| Crystal | Symmetry | Case | Method | Remark | Result | measured |
|---|---|---|---|---|---|---|
| rhombohedral Hf₃PtS₈ | R3̄m | - | HSE06 | - | calculated E_g (direct) 1.702 eV | - |
| trigonal HgS₂Zn | P3m1 | lattice fixed to that of HgZnSe₂ | Stillinger-Weber (force field) | without LO-TO splitting | highest-frequency Γ mode without LO–TO splitting 386 cm⁻¹ | - |
| hexagonal CeNi₅ | P6/mmm | P = 12 GPa, starting from the Cccm phase | PBEsol | - | cell length a 4.709 Å; lattice constant c 3.864 Å; ρ 9.702 g/cm^3; mean nearest-neighbour (NN) spacing 2.418 Å; shortest Ni–X distance (X any atom) 2.354 Å | CeNi5 (CaCu5 type, P6/mmm) at ambient pressure: density = 8.75 g/cm³ (X-ray density from lattice constants); CeNi5 (P6/mmm) at ambient pressure: a = 4.86, c = 3.996 Å (diffraction) |
| trigonal PbSe₂Zn | P3m1 | - | rVV10 | - | harmonic average of the effective mass of holes over crystal directions 0.448 m₀ | - |
| hexagonal zirconium mononitride (ZrN) | P6̄m2 | - | PW91 | doubtful: it includes the strain energy of another functional's geometry | total-energy difference E − E_P63/mmc 335.8 meV atom⁻¹ | - |
| tetragonal Al₃CoCuNi | P4mm | - | PBEsol | - | mean density of states in a window of roughly ±0.2 eV centred on E_F 0.328 states/eV per atom; spin polarization near E_F 16.12 %; largest local spin magnetic moment μ_spin 0.387 μB | - |
| YAlO3 | R-3c | at 2.5 GPa | HSEsol | - | calculated VBM–CBM gap 6.77 eV | - |
| molybdenum ditelluride (MoTe₂) | - | two-dimensional crystal | LDA | - | cell length a 3.467 Å; mean nearest-neighbour (NN) spacing 2.688 Å; thickness t measured between outermost atomic centres 3.589 Å; d_min(Mo–first shell) 2.688 Å; largest Mo–ligand distance in the first coordination shell 2.688 Å | - |
| hexagonal CCrMoN | P6̄m2 | - | PET-MAD-S 1.6 (machine-learned potential) | - | atomic volume 9.3 Å^3/atom | - |
| rhombohedral Ge₂HfO₁₀Zr₂ | R3̄m | - | MACE-MPA-0 (machine-learned potential) | - | lowest ω_opt(Γ) (< 0 if imaginary) -114.0 cm⁻¹ | - |
| ilmenite CdTiO3 | R-3 | +1% biaxial strain in the (0001) plane | PBEsol | - | strain energy E_s 2.266 meV atom⁻¹; ⟨σ_∥⟩ (tension positive) 3.281 GPa | - |
| orthorhombic K₅RbS₆ | Amm2 | ε_biax = -1.5% in the (100) plane | r²SCAN+D4 | - | strain energy E_s 1.671 meV atom⁻¹; ⟨σ_∥⟩ (tension positive) -0.577 GPa | - |
| tetragonal Cd₂SSe₂Zn | I4̄m2 | - | r²SCAN | - | harmonic average of the effective mass of holes over crystal directions 0.284 m₀ | - |
| manganese metagermanate ilmenite | - | external pressure of 5 GPa | LAK | - | magnetic moment per atom 0.00 Bohr magnetons per atom | - |
| cubic O₆PbSn₂Zr | Fm3̄m | - | r²SCAN | - | calculated E_g (direct) 2.159 eV | - |
| cubic Cu₃O₄Zn | Pm3̄m | - | PBE | - | atomic volume 9.7 Å^3/atom | - |
| Sc2O3 | R-3c | - | PBEsol | - | ΔH_f -3.63 eV/atom | Sc2O3 (Ia-3): formation enthalpy = -455.6 kcal/mol (298 K) |
| trigonal CdS₂Zn | P3m1 | ε_biax = -1% in the (112̄0) plane | PBEsol | - | lowest ω_opt(Γ) (< 0 if imaginary) 53.86 cm⁻¹ | - |
| tetragonal Co₃Fe₅Pt₂ | P4/mmm | - | rev-vdW-DF2 | - | magnetic moment per atom 2.01 Bohr magnetons per atom | - |
| rhombohedral Co₃Li₂O₈Ta | R3̄m | - | PBE | doubtful | ε_s 47.8 | - |
| rhombohedral InN₅Sc₄ | R3̄m | ε_biax = -1.5% in the (0001) plane | PBEsol | - | cell length a 3.145 Å; lattice constant c 39.07 Å; ρ 5.428 g/cm^3; mean nearest-neighbour (NN) spacing 2.224 Å; d_min(In–first shell) 2.282 Å; largest In–ligand distance in the first coordination shell 2.282 Å | - |
| orthorhombic GeNiPd₅Si₂ | Amm2 | - | PBE | - | mean density of states in a window of roughly ±0.2 eV centred on E_F 0.225 states/eV per atom | - |
| tetragonal CdLi₂SiTe₄ | I4̄ | - | MACE-MPA-0 (machine-learned potential) | - | ΔH_f -0.55 eV/atom | - |
| monoclinic C₄Ta₂TiV | C2/m | uniaxially strained by +2% along [010] | SCAN | - | calculated VBM–CBM gap 0.00 eV | - |
| CuAl5Se8 | F-43m | - | SevenNet-l3i5 (machine-learned potential) | - | ΔH_f -0.77 eV/atom | - |
| trigonal AsBInP | P3m1 | - | PBEsol | - | ΔH_f 0.15 eV/atom | - |
| vanadyl molybdate (VMoO₅) | - | two-dimensional crystal | PBEsol | - | mean density of states in a window of roughly ±0.2 eV centred on E_F 0.226 states/eV per atom; spin polarization near E_F 25.05 % | - |
| NaCuB2Te4 | I422 | - | PBEsol | - | cell length a 7.556 Å; lattice constant c 5.987 Å; ρ 6.010 g/cm^3; mean nearest-neighbour (NN) spacing 2.459 Å; d_min(Te–first shell) 2.280 Å; largest Te–ligand distance in the first coordination shell 2.280 Å | - |
| monoclinic CdMgS₄Zn₂ | Pm | - | PET-OMAD-S (machine-learned potential) | without LO-TO splitting | highest-frequency Γ mode without LO–TO splitting 370 cm⁻¹ | - |
| monoclinic C₄GeSi₉ | Cm | - | PBEsol | - | mean density of states in a window of roughly ±0.4 eV centred on E_F 0.149 states/eV per atom | - |
| MgZn3O4 | Pmm2 | +0.8% uniaxial strain along [100] | PBE | - | electron effective mass m* 0.20 m₀ | - |
| orthorhombic O₆Pb₂SnTi | Pmm2 | ε_biax = -1.5% in the (001) plane | PBEsol | - | electron effective mass m* 0.64 m₀ | - |